| compound | space group | system | functional | atomic volume [A^3/atom] | expt. |
|---|---|---|---|---|---|
| Zr3Cu2NiGa3 | P-62m | - | BEEF-vdW | 16.4 | - |
| beta-cristobalite-type GeO2 | I-42d | - | DFT-r2SCAN | 16.1 | GeO2 (P42/mnm): volume 9.21 Å³/atom (diffraction) |
| CsK3AuCl3 | Pm-3m, no. 221 | - | DFT-r2SCAN | 36.4 | - |
| V2Au | C2/m, no. 12 | - | DFT-HSE06 | 14.5 | - |
| Cd4ZnS3Se2 | R3m, no. 160 | - | Stillinger-Weber (force field) | 25.0 | - |
| HfTi2Fe2OsAl6 | Cm, no. 8 | - | HISS | 13.8 | - |
| La2Ir2Ni | Immm, no. 71 | under biaxial strain of +1.5% in the (001) plane | r²SCAN+rVV10 | 21.1 | - |
| Ba2HFI2 | P-4m2 | - | PET-MAD-S 1.6 (machine-learned potential) | 29.0 | - |
| CdHg3Te4 | I-42m, no. 121 | - | BEEF-vdW | 38.1 | - |
| Pd4CuAl3 | P4/mmm, no. 123 | - | r²SCAN+SOC | 13.9 | - |
| K2NaLiSe2 | P-4m2, no. 115 | - | DFT-PBEsol | 26.3 | - |
| Sr3Sc2Cu2O5S2 | I4/mmm, no. 139 | - | MACE-MPA-0+D3(BJ) (machine-learned potential) | 15.2 | volume 15.42 Å³/atom (diffraction) |
| BaMgO2 | Pnma, no. 62 | - | PET-OMat-S (machine-learned potential) | 16.3 | - |
| zinc-blende MgSe | F-43m, no. 216 | - | DFT-r2SCAN | 26.2 | - |
| IrBiS | Pca21 | - | DFT-r2SCAN | 19.8 | - |
| BaLa2ZnS5 | I4/mcm | - | PET-MAD-S 1.6 (machine-learned potential) | 24.3 | volume 24.20 Å³/atom (diffraction) |